DFT results

crystal; space group; case; functional; result; measured
Sr2NbTiO6; P4/mmm; V_{O}^{0} (next to 2 Nb), 30-atom supercell, referenced to the pure elements; PBEsol; formation energy 6.35 eV; -
rocksalt RbCl(0 0 1) surface; Fm-3m; 9.8 Å thick film; HSE06; electron affinity 0.97 eV; RbCl (Fm-3m): electron affinity = 0.5 eV (film, photoelectric yield with synchrotron radiation)
ZrMoN2(11-20) surface; P-6m2; 7.5 Å thick film; PBE; density of states within about 0.2 eV of the Fermi level 0.730 states/eV per atom; -
ScNbS4; P2/m; nanosheet, 2-layer slab; PBE+D3(BJ); work function 6.09 eV; -
CuO; P42/mmc; (101) surface, 10.2 Å film; PBE; surface energy 0.57 J/m2; -
Heusler MnNi2Sb; -; Sn_{Sb}, 1 of 8 replaced; PBEsol; "density of states within about 0.4 eV of the Fermi level 0.579 states/eV per atom; spin polarisation near the Fermi level -12.72 %; net spin moment of the cell 31.1 μB; largest spin moment on one atom 3.433 μB"; -
wurtzite GaN(10-10) surface; P6_3mc; 5.6 Å thick film; PET-MAD-S 1.6 (machine-learned potential); surface energy 1.68 J/m2; -
NbTi3C4; R-3m; Cl substituting for C (next to 6 Ti), 1 in 16; PET-OMat-S (machine-learned potential); substitution energy 0.53 eV; -